Calculated properties

Q: What does HSE06 hybrid DFT give for a neutral Br vacancy defect (Vac_{Br}) (site 1 of 2) in tetragonal CsCuBr3 in #139 (cell size N_atoms = 30) (remark: doubtful: the moment doesn't fit the electron count, so bands are partly filled on this k-mesh)?
A: The calculated widest gap near the Fermi level is 0.468 eV, the calculated gap between filled and empty levels is 0.000 eV, the net spin moment of the cell is 0.500 μB and the largest spin moment on one atom is 0.577 μB.
In the lab, undoped CsCuBr3 (orthorhombic, face-sharing octahedral dimers, C2221) shows a band gap of 1.8 eV (powder, 300 K, diffuse reflectance UV-Vis).

Task: estimate the DFT (PBEsol) result for monoclinic NiV2O6 in #15 (remark: doubtful: two programs disagree under PBEsol).
Answer: calculated widest gap near the Fermi level 0.893 eV and calculated gap between filled and empty levels 0.893 eV

Q: What does r2SCAN meta-GGA give for O-site S (S_{O}) (site 2 of 2) in orthorhombic Mg2VO3 in #71 (1/18 substitution)?
A: The calculated widest gap near the Fermi level is 2.031 eV and the calculated gap between filled and empty levels is 2.031 eV.

Task: estimate the HSE06 hybrid DFT result for rhombohedral In5Al2P5Sb2 in #160.
Answer: calculated widest gap near the Fermi level 0.204 eV and calculated gap between filled and empty levels 0.204 eV

Task: estimate the HLE17 result for triclinic H8Mn4P4SO19 in #1 (remark: not the ground state; doubtful).
Answer: calculated widest gap near the Fermi level 1.173 eV

Q: What does PBE0 give for orthorhombic CsGdZnTe3 in #63?
A: The calculated widest gap near the Fermi level is 2.608 eV, the calculated gap between filled and empty levels is 2.608 eV and the largest spin moment on one atom is 7.064 μB.
When it is measured, the band gap is 2.13 eV (single crystal, single-crystal optical absorption).

Q: What does HSE06 hybrid DFT give for N substituting for O (next to 3 Mg and 3 Zn) in MgZn3O4 in P21/m (1 in 16)?
A: The calculated widest gap near the Fermi level is 1.807 eV, the calculated gap between filled and empty levels is 0.000 eV, the net spin moment of the cell is 1 μB and the largest spin moment on one atom is 0.584 μB.
When Mg0.25Zn0.75O (alloy, wurtzite, P63mc) is measured, the band gap is 3.8 eV (film, 300 K, optical absorption).

Q: What does BLYP give for P-site Si (Si_{P}) in tetragonal AgZnPS4 in #82 (1/5 substitution)?
A: The calculated widest gap near the Fermi level is 2.616 eV and the calculated gap between filled and empty levels is 0.000 eV.
Experimentally, undoped AgZnPS4 (Pna21) has a band gap of 2.76 eV (powder, optical gap).

Q: What does DFT-LDA give for C-site N (N_{C}) in rhombohedral Y2CI2 in #166 (1/7 substitution)?
A: The calculated widest gap near the Fermi level is 0.400 eV and the calculated gap between filled and empty levels is 0.000 eV.

Q: What does r2SCAN meta-GGA give for O-site N (N_{O}) (site 3 of 3) in triclinic K2LiBO3 in #1 (1/18 substitution) (remark: doubtful)?
A: The calculated widest gap near the Fermi level is 2.286 eV.

Q: What does HSE06 hybrid DFT give for a neutral O vacancy defect (Vac_{O}) (site 2 of 3) in monoclinic Sr2Bi2O5 in #14 (cell size N_atoms = 36)?
A: The calculated widest gap near the Fermi level is 2.017 eV and the calculated gap between filled and empty levels is 2.017 eV.

Q: What does DFT-LDA give for tetragonal SnSe in #87?
A: The calculated widest gap near the Fermi level is 1.012 eV and the calculated gap between filled and empty levels is 1.012 eV.
Measurements on SnSe (orthorhombic distorted rocksalt) find a band gap of 0.9 eV.

Q: What does PBEsol0 give for tetragonal ordered Cd0.5Hg0.5Te in #122?
A: The calculated widest gap near the Fermi level is 1.104 eV and the calculated gap between filled and empty levels is 1.104 eV.

Q: What does HISS give for In-site Al (Al_{In}) (6-fold site) in brownmillerite-type Sr2In2O5 (1/8 substitution)?
A: The calculated widest gap near the Fermi level is 3.487 eV and the calculated gap between filled and empty levels is 3.487 eV.

Q: What does HSE06 hybrid DFT give for S-site As (As_{S}) (next to 4 Zn) in tetragonal MgZn2S3 in #119 (3.7% As substitution)?
A: The calculated widest gap near the Fermi level is 1.931 eV, the calculated gap between filled and empty levels is 0.648 eV, the net spin moment of the cell is 1 μB and the largest spin moment on one atom is 0.308 μB.

Q: What does HSE06 hybrid DFT give for Mn substituting for Si in chalcopyrite CdSiAs2 in I-42d (10% Mn)?
A: The calculated widest gap near the Fermi level is 1.041 eV, the calculated gap between filled and empty levels is 0.000 eV, the net spin moment of the cell is 3 μB and the largest spin moment on one atom is 4.066 μB.
In experiments on undoped CdSiAs2 (I-42d), the band gap is 1.6 eV.

Task: estimate the HSE06 hybrid DFT result for Mg substituting for Cu in Cu2CdSnTe4 in I-42m (1 in 8) (remark: doubtful).
Answer: calculated widest gap near the Fermi level 0.557 eV

Task: estimate the HSE06 hybrid DFT result for Sn-site Sc (Sc_{Sn}) in ilmenite-type ZnSnO3 (12.5% Sc substitution).
Answer: calculated widest gap near the Fermi level 3.170 eV, calculated gap between filled and empty levels 0.000 eV, net spin moment of the cell 1 μB and largest spin moment on one atom 0.175 μB
Measurements on undoped ZnSnO3 (R-3) find an optical gap of 3.7 eV (at an unstated temperature, by optical absorption).

Task: estimate the HISS result for a neutral B vacancy defect (Vac_{B}) (next to 3 As and 1 Sb) in trigonal B6P2AsSb3 in #156 (cell size N_atoms = 48).
Answer: calculated widest gap near the Fermi level 0.222 eV and calculated gap between filled and empty levels 0.000 eV

Task: estimate the HSE06 hybrid DFT result for Ba4P2S in I41/amd.
Answer: calculated widest gap near the Fermi level 1.775 eV and calculated gap between filled and empty levels 1.775 eV

Task: estimate the r2SCANh result for orthorhombic CsNa2F3 in #71.
Answer: calculated widest gap near the Fermi level 7.543 eV and calculated gap between filled and empty levels 7.543 eV

Q: What does optPBE-vdW give for triclinic ScAg3As2O7N in #1 (mid pair) (remark: doubtful)?
A: The calculated widest gap near the Fermi level is 0.904 eV.

Q: What does rVV10 give for Zr-site Ag (Ag_{Zr}) in monoclinic ZrS3 in #11 (1/8 substitution)?
A: The calculated widest gap near the Fermi level is 0.381 eV and the calculated gap between filled and empty levels is 0.000 eV.
Experimentally, undoped ZrS3 (ZrSe3 type, P21/m) has an optical gap of 2.08 eV (single crystal, indirect exciton gap, E perpendicular to b, optical absorption).

Task: estimate the HISS result for ReCl3 in R-3m (remark: doubtful: a missing or small moment may come from starting with too little spin, or none).
Answer: calculated widest gap near the Fermi level 1.590 eV and calculated gap between filled and empty levels 1.590 eV

Q: What does r2SCAN meta-GGA give for a neutral N vacancy (site 4 of 4) in YSc4AlN6 in P2/m (24-atom cell)?
A: The calculated widest gap near the Fermi level is 0.493 eV and the calculated gap between filled and empty levels is 0.000 eV.

Task: estimate the HSE12 result for kesterite Cu2ZnSnSe4.
Answer: calculated widest gap near the Fermi level 1.261 eV and calculated gap between filled and empty levels 1.261 eV
As measured, it has a band gap of 1.0 eV (tetragonal).

Q: What does evGW@r2SCAN give for Al substituting for In (site 1 of 7) in In7GaSe5S3 in P3m1 (14.3% Al)?
A: The calculated widest gap near the Fermi level is 1.827 eV and the calculated gap between filled and empty levels is 1.827 eV.

Q: What does HISS give for trigonal ZrSn2S6 in #162?
A: The calculated widest gap near the Fermi level is 1.833 eV and the calculated gap between filled and empty levels is 1.833 eV.

Task: estimate the HISS result for Ba-site Na (Na_{Ba}) in monoclinic Rb2BaO2 in #12 (1/7 substitution).
Answer: calculated widest gap near the Fermi level 0.773 eV, calculated gap between filled and empty levels 0.162 eV, net spin moment of the cell 1 μB and largest spin moment on one atom 0.348 μB

Q: What does HSE12s give for vanadium-site Ti (Ti_{V}) in β-BaV2P4O14 (1/4 substitution) (remark: doubtful)?
A: The calculated widest gap near the Fermi level is 2.505 eV.

Task: estimate the HSE06 hybrid DFT result for Cd4Zn4S7Se in P3m1.
Answer: calculated widest gap near the Fermi level 2.275 eV and calculated gap between filled and empty levels 2.275 eV

Task: estimate the HISS+SOC result for W3MoSe2Te6 in P-6m2.
Answer: calculated widest gap near the Fermi level 0.330 eV and calculated gap between filled and empty levels 0.330 eV